formula  space group  system  theory  remark  result  observed
GeSi$_5$  P3m1  (11-20) slab, 7.8 Å layer with hydrogen surface passivation  HSE06@PBE  -  ionization energy 5.11 eV  -
CaLaSn  P63/mmc  neutral Ca vacancy, 36-atom cell  DFT-r2SCAN  -  density of states within about 0.4 eV of the Fermi level 0.579 states/eV per atom  -
NbWMo  P3m1  -  DFT-PBEsol  -  formation energy -0.08 eV/atom  -
Nb3Te4  P63/m  (0001) surface, 9.0 Å film  r²SCAN+rVV10  -  work function 4.50 eV  -
ordered SnS$_{1.25}$Se$_{0.75}$  P3m1  -  HSE06@PBE  -  calculated smallest direct gap 1.667 eV  SnS1.25Se0.75 (alloy, P-3m1): optical gap = 1.71 eV (300 K, piezoreflectance)
SrLaBi  I4/mmm  -  DFT-r2SCAN  -  density of states within about 0.2 eV of the Fermi level 0.827 states/eV per atom  -
ordered LiGa$_{0.5}$Al$_{0.5}$O$_2$  C2/m  $\mathrm{Cd_{Ga}}$, sublattice concentration 1/4  DFT-PBE  -  net spin moment of the cell 1 μB; largest spin moment on one atom 0.116 μB  -
GeSi$_2$N$_4$  P2$_1$/m  $\mathrm{Al_{Ge}}$, sublattice concentration 1/4  revPBE+D3  doubtful: it includes the strain energy of another functional's geometry  substitution energy -1.72 eV  -